{"formula": "TiTaWAl", "sg": "Pmmm", "xc": "DFT (PBEsol)", "remark": "without LO-TO splitting", "highest Γ-point phonon frequency [cm⁻¹]": 356}
{"formula": "2H delafossite silver aluminium oxide", "case": "sheared by +1.12% between the [11-20] and [0001] axes", "xc": "DFT (PBEsol)", "remark": "without LO-TO splitting", "highest Γ-point phonon frequency [cm⁻¹]": 782, "experiment": "unstrained AgAlO2 (3-layer polytype, R-3m): highest zone-centre phonon = 711 cm⁻¹ (powder, Raman)"}
{"formula": "NbV2Au3", "sg": "P4/mmm", "case": "on the lattice of NbV2Rh3", "xc": "DFT (PBEsol)", "computed energy gap [eV]": 0.00}
{"formula": "trigonal HgZn5S6", "sg": "#156", "xc": "PET-MAD-S 1.6+D3(BJ) (machine-learned potential)", "remark": "without LO-TO splitting", "highest Γ-point phonon frequency [cm⁻¹]": 348}